First-principles data

MACE-MPA-0 (machine-learned potential) gives Ti2MoIr2CoAl2 [P-4m2, no. 115] a Voigt–Reuss–Hill shear modulus of 96.52 GPa, a Hill Young's modulus EH of 252.5 GPa, an elastic constant C11 of 345.3 GPa, an elastic constant C12 of 139.8 GPa, an elastic constant C13 of 170.8 GPa and an elastic constant C33 of 321.5 GPa.

DFT-LDA gives Sc2IrAgAl4 [Amm2, no. 38] an average DOS within approximately ±0.2 eV of the Fermi level of 0.456 states/eV per atom.

HISS predicts that ZrNi6Zn [P-6m2, no. 187] (with the lattice vectors of TiNi6Zn) has a computed band-gap energy of 0.00 eV.

PET-MAD-S 1.6 (machine-learned potential) gives LaAlTiO5 [C2/c, no. 15] (biaxially strained by +3% in the (001) plane) a cell volume per atom of 13.1 Å³/atom.

HSE03 predicts that Ba3Mg3In2Ga [P-62m, no. 189] has a cell volume per atom of 33.0 Å³/atom.

DFT (PBEsol) gives Ag2In2Te3S [C2, no. 5] a formation energy of -0.26 eV/atom.

WC gives B20 PtAl [P213, no. 198] (-0.8% axial strain in the [001] direction) an average DOS within approximately ±0.2 eV of the Fermi level of 0.207 states/eV per atom.

Experimentally, unstrained GeF4 (I-43m) has a volume of 16.50 Å³/atom (diffraction). vdW-DF-cx predicts that GeF4 [C2/c] (+3% biaxial strain in the (010) plane) has a cell volume per atom of 14.5 Å³/atom.

BLYP predicts that LaIrCoO6 [P312] (at 8 GPa) has a magnetic moment per atom of 0.27 μB per atom.

SCAN+rVV10 gives Rb4NiO4 [C2/m, no. 12] a largest single-site spin moment (m_max) of 0.950 μB.

SOGGA11 gives SrGeSb2O8 [C2/m, no. 12] a cell volume per atom of 16.5 Å³/atom.

DFT (PBEsol) predicts that FeCo5Mg2 [I4/mmm] has an average DOS within approximately ±0.2 eV of the Fermi level of 0.690 states/eV per atom, a near-EF spin polarization of -43.73 %, a largest single-site spin moment (m_max) of 2.535 μB, a MAE (positive for easy axis) of -0.040 meV per atom, a magnetocrystalline anisotropy energy density (positive for an easy axis) of -0.529 MJ/m³ and a μ_orb of the most magnetic element of 0.047 μB.

DFT (PBEsol) gives CdPb4Te2Se3 [Cm, no. 8] (remark: doubtful: the gap is so narrow that the bands may be inverted) a CBM effective mass of 0.20 m0.

revTPSS predicts that Na3Ag3Zn2NiO6 [P31m] has a near-EF spin polarization of -43.06 % and a largest single-site spin moment (m_max) of 1.754 μB.

r2SCAN meta-GGA gives Ge2N2O [Cmc21, no. 36] (+1.5% axial strain in the [100] direction) a strain energy Es of 1.396 meV per atom and a σ (uniaxial, tension positive) of 2.454 GPa.

As measured, BaS (rock salt, Fm-3m) at ambient pressure has a band gap of 3.78 eV (indirect). DFT (PBEsol) predicts that BaS (barium sulfide) [Pm-3m, no. 221] (pressure: 1.5 GPa) has a computed band-gap energy of 1.32 eV.

BEEF-vdW gives VPt4Ge3 [I4/mmm, no. 139] a magnetic moment per atom of 0.23 μB per atom.

Measurements on AgGaSe2 (I-42d) find a refractive index of 2.57 (chalcopyrite). r2SCAN meta-GGA gives chalcopyrite AgGaSe2 [I-42d] an onset of the high-absorption region (α ≥ 10/μm) of 2.269 eV, a reflectance R at λ = 589 nm of 27.43 %, a n(589 nm) of 3.157, a n(193 nm) of 2.215 and an extinction coefficient at 193 nm of 1.850.

SevenNet-0 (machine-learned potential) predicts that Na2CdGeSe2Te2 [Fmm2, no. 42] has a wavenumber of the lowest-lying optical phonon at the Brillouin zone centre (negative if imaginary) of -28.24 cm-1.

r2SCAN+rVV10 gives ZrTiSe3Te [Cm] (-1% biaxial strain in the (100) plane) a cell volume per atom of 25.0 Å³/atom.

DFT (PBEsol) gives InSe (indium monoselenide) [Pnnm, no. 58] an onset of the high-absorption region (α ≥ 10/μm) of 1.455 eV, a reflectance R at λ = 589 nm of 45.52 %, a n(589 nm) of 4.657, an extinction coefficient at 589 nm of 1.479, a n(193 nm) of 1.454 and an extinction coefficient at 193 nm of 2.276.

When unstrained SnO2 (tetragonal, P42/mnm) is measured, the band gap is 3.6 eV. GW (G0W0@PBEsol) gives rutile tin dioxide [P42/mnm, no. 136] (with the lattice vectors of ZrO2) a computed band-gap energy of 1.83 eV.

HSE06 hybrid DFT gives Ta3Os [Pm-3n, no. 223] (+1.5% axial strain in the [110] direction) an average DOS within approximately ±0.2 eV of the Fermi level of 0.453 states/eV per atom.

rVV10 gives C18H12Br4 [P-1, no. 2] (pressure: 2 GPa) a computed band-gap energy of 1.07 eV.

PET-OMAD-S+D3(BJ) (machine-learned potential) gives Al2GaS3 [C2/m, no. 12] a formation energy of -0.83 eV/atom.

BEEF-vdW gives Hf3C2Sb [P63/mmc] (+1.5% biaxial strain in the (0001) plane, other dimensions held) an average DOS within approximately ±0.4 eV of the Fermi level of 0.362 states/eV per atom, a strain energy Es of 8.317 meV per atom and a mean in-plane stress (negative in compression) of 5.518 GPa.

rSCAN gives Pd5CuP [P4/mmm, no. 123] a computed band-gap energy of 0.00 eV.

HSE06 hybrid DFT gives MgLa3S [Pmmm, no. 47] a formation energy of -0.86 eV/atom.

MACE-MPA-0 (machine-learned potential) gives LaMgAl4 [F-43m] a formation energy of -0.21 eV/atom.

r2SCAN meta-GGA gives U4B3C5 [Pmm2] (+3.6% uniaxial strain along [100]) a longest C–neighbour distance in the first coordination sphere of 1.574 Å and a mean ε_trans of -0.874 %.

r2SCAN meta-GGA gives Sr3Ru2O7 [I4/mmm] (-2.4% biaxial strain in the (001) plane) an average DOS within approximately ±0.4 eV of the Fermi level of 0.254 states/eV per atom, a near-EF spin polarization of -65.63 %, a largest single-site spin moment (m_max) of 1.393 μB, a strain energy Es of 18.01 meV per atom and a mean in-plane stress (negative in compression) of -8.597 GPa.

evGW@r2SCAN gives Li2BaSiO4 [I-42m] (-1% biaxial strain in the (100) plane) an onset of the high-absorption region (α ≥ 10/μm) of 8.986 eV, a reflectance R at λ = 589 nm of 5.990 %, a n(589 nm) of 1.648, an extinction coefficient at 589 nm of 0.000, a n(193 nm) of 1.786 and an extinction coefficient at 193 nm of 0.000.